Crystal	Symmetry	Case	Functional	Volume per atom [Å3/atom]	expt.
Ca2HgF6	Immm	+1.2% biaxial strain in the (001) plane	LDA	13.1	-
ZrVB4	#191	1/1 superlattice	PBEsol	8.8	-
SiGeCl4	#31	+1% (100) biaxial strain	r²SCAN+D3(BJ)	29.0	-
AgPdCuSn	I-4m2	-	r2SCAN	16.2	-
Pb3Zn2Se5	R3m	-1% biaxial strain in the (0001) plane	r²SCAN+rVV10	26.8	-
GaAl2Bi3	#44	-	TM	31.6	-
CaLaPt4	#12	-	vdW-DF2	24.5	-
NbW2Si6	C222	-	r2SCAN	13.7	-
Pt2CoAl	#123	-	HSE06	14.0	-
cubic antiperovskite Mg3NAs	-	at p = 10 GPa	SevenNet-l3i5 (machine-learned potential)	13.9	-
Ti4CoCu3	P4mm	-	r²SCAN-L	14.0	-
SrMgAl	P4/nmm	-	HSE06	29.7	-
ZrAuCd2	#123	-	r2SCAN	20.2	-
ScGaN2	R-3m	+1.6% uniaxial strain along [11-20]	MACE-MPA-0 (machine-learned potential)	10.6	-
SiH3Br	Cmc21	at 4 GPa	rVV10	13.6	-
LaZrSbO6	#149	-	MACE-MPA-0 (machine-learned potential)	14.9	-
gamma-Ge3N4	#227	uniaxial strain ∥ [001]: -2%	rMS-RPBEl	10.0	-
YAgGe2S4	#10	-	PET-OMat-S (machine-learned potential)	21.0	-
Rb2PdF3I	#38	-	PBEsol	23.1	-
WMoN	#12	-	r²SCAN+SOC	12.0	-
VGeSi	I4mm	-	PET-OMAD-S (machine-learned potential)	13.4	-
SrRuP	P4/nmm	-	SevenNet-0 (machine-learned potential)	25.3	-
KSbTe2	R-3m	-	r2SCAN	35.9	-
AlAsO4	#63	-	PBEsol	10.6	AlAsO4 (P3121): volume = 13.63 Å³/atom (293 K, diffraction)